## K2NbSe3 (P6_3/mcm)
r2SCAN+rVV10 results
remark: the magnetic order is undecided
maximum on-site magnetic moment: 0.83 Bohr magnetons
Js: 0.07 T
spin polarization ratio at the Fermi energy (absolute value): 100 %
E(lowest non-FM order) − E(FM): 7 meV per magnetic atom

## CuCd3O4 (Pmma)
r2SCAN+U results
maximum on-site magnetic moment: 0.63 Bohr magnetons
Js: 0.00 T
E(lowest non-FM order) − E(FM): -7 meV per magnetic atom

## copper(I) ferrite (CuFeO2) (R-3)
r2SCAN+U results
maximum on-site magnetic moment: 3.76 Bohr magnetons
Js: 0.00 T
E(lowest non-FM order) − E(FM): -173 meV per magnetic atom
experimental value: CuFeO2 (delafosite, R-3m): ordered moment = 4.4 μB (for Fe); CuFeO2 (delafossite, rhombohedral, R-3m): saturation moment per atom = 1.25 μB (powder, in a saturating field, 8 K, pulsed-field magnetization)

## Mn2Re4O16(O2)·12H2O (P-1)
r2SCAN+rVV10 results
maximum on-site magnetic moment: 3.21 Bohr magnetons
Js: 0.00 T
E(lowest non-FM order) − E(FM): -23 meV per magnetic atom

## Rb4Fe3GaO8 (Cc)
r2SCAN+U results
maximum on-site magnetic moment: 3.71 Bohr magnetons
Js: 0.00 T
E(lowest non-FM order) − E(FM): -147 meV per magnetic atom

## SrMn2ScAsO3 (I4mm)
r²SCAN results
maximum on-site magnetic moment: 3.94 Bohr magnetons
Js: 0.00 T
E(lowest non-FM order) − E(FM): -161 meV per magnetic atom

## HfMoMnCo3Zn2 (Pmm2)
r²SCAN results
maximum on-site magnetic moment: 3.11 Bohr magnetons
Js: 0.15 T
spin polarization ratio at the Fermi energy (absolute value): 41 %
E(lowest non-FM order) − E(FM): -64.8 meV per magnetic atom

## NiAlAsSe (Pca2_1)
r2SCAN+rVV10 results
maximum on-site magnetic moment: 0.51 Bohr magnetons
Js: 0.00 T
spin polarization ratio at the Fermi energy (absolute value): 0.00 %
E(lowest non-FM order) − E(FM): -14 meV per magnetic atom